According to r²SCAN+rVV10, F4ScTl (#127) has a formation energy per atom of -3.49 eV per atom.
In experiments on Cs2F6KTi (Fm-3m), the volume is 18.93 Å³/atom (diffraction). At the r2SCAN level, Cs2F6KTi (#225) shows a cell volume per atom of 18.8 A^3/atom.
Experiment gives O3Sb2 (Fd-3m) a volume of 17.17 Å³/atom (diffraction). At the r²SCAN+rVV10 level, O3Sb2 (#45) shows a cell volume per atom of 16.3 A^3/atom.
According to PBEsol, Co3NiBeB3 (Pmc21) has a formation energy per atom of -0.43 eV per atom.
At the r2SCAN level, L21 MnPbRh2 shows a formation energy per atom of -0.28 eV per atom.
According to PBEsol, Cr4Fe8Y (#139) has a maximum magnetic moment on an individual atom of 1.43 Bohr magnetons, a magnetisation μ0M of 0.67 T, an abs(P(EF)) of 17 % and a FM stabilisation energy against the most favourable competing order of 14 meV per magnetic atom.
According to r2SCAN, CuO3Pa (#12) has a net spin moment of 0.00 μB/atom.
At the r²SCAN+rVV10 level, Li3BaCuSe3 (R3m) shows a net spin moment of 0.00 μB/atom.
According to r²SCANh, chalcopyrite GeMgP2 has a net spin moment of 0.00 μB/atom.
According to r²SCAN+U, Mn11O16 (#3) has a cell volume per atom of 11.3 A^3/atom.
According to r²SCANh, Ba2H4Ru (#136) has a cell volume per atom of 17.4 A^3/atom.
At the r2SCAN level, Na3O13Sb5 (#160) shows a density ρ of 5.36 g/cm3, a formation energy ΔEcp relative to the most competing phases of 11 meV/atom and an atomization energy per atom of 4.21 eV per atom.